{"compound": "ordered Ga₀.₂₅Al₀.₇₅N", "space_group": "P3m1", "system": "neutral aluminum vacancy (VAl) (site 2 of 3), 32-atom cell", "method": "hybrid DFT (HSE06)", "computed largest spacing between adjacent energy levels near the Fermi level [eV]": 1.407, "computed electronic gap between occupied and empty levels [eV]": 0.999, "total magnetic moment per cell [Bohr magnetons]": 3, "maximum local spin moment [Bohr magnetons]": 0.546, "measured": "Ga0.25Al0.75N (alloy, P63mc): band gap = 5.2 eV (film, doped, 295 K, photoluminescence)"}
{"compound": "ordered AlIn₀.₅Ga₀.₅O₃", "space_group": "R3", "system": "tin-on-aluminum substitution (SnAl) (site 2 of 2), 1 in 8", "method": "AM05", "computed largest spacing between adjacent energy levels near the Fermi level [eV]": 2.674, "computed electronic gap between occupied and empty levels [eV]": 0.000}
{"compound": "4H-ZnS", "space_group": "P6₃mc", "method": "B3LYP", "computed largest spacing between adjacent energy levels near the Fermi level [eV]": 3.597, "computed electronic gap between occupied and empty levels [eV]": 3.597, "measured": "band gap = 3.85 eV (4H)"}
{"compound": "LiBaP", "space_group": "P6̄2m", "system": "selenium-on-phosphorus substitution (SeP) (next to 6 Ba and 3 Li), 11.1% Se", "method": "DFT (PBE)", "computed largest spacing between adjacent energy levels near the Fermi level [eV]": 0.842, "computed electronic gap between occupied and empty levels [eV]": 0.000}